DFT results

Ca3Ru4Ge4 (space group I-43m, No. 217) | r2SCAN meta-GGA | atomic volume 20 A^3/atom
Sr3TeO6 (space group R-3, No. 148) | r2SCAN meta-GGA | atomic volume 16 A^3/atom [experiment: Sr3TeO6 (P-1): volume 14.36 Å³/atom (296 K, diffraction)]